Computed values

* MgNi$_2$Cl$_6$ in #12: HSE calculated VBM–CBM gap 4.26 eV
* IrRh₈RuV₂ in C2/m: HSE12s calculated VBM–CBM gap 0.00 eV
* Li$_3$VO$_4$ in #121: DD-r2SCANH calculated VBM–CBM gap 7.31 eV [measured: Li3VO4 (Pmn21): optical gap 3.87 eV (single crystal, UV-visible transmission edge)]
* TaNbVO6 in Cm, spins parallel: GGA-PBEsol (remark: doubtful: the gap is so narrow that the bands may be crossed or inverted) calculated VBM–CBM gap 0.07 eV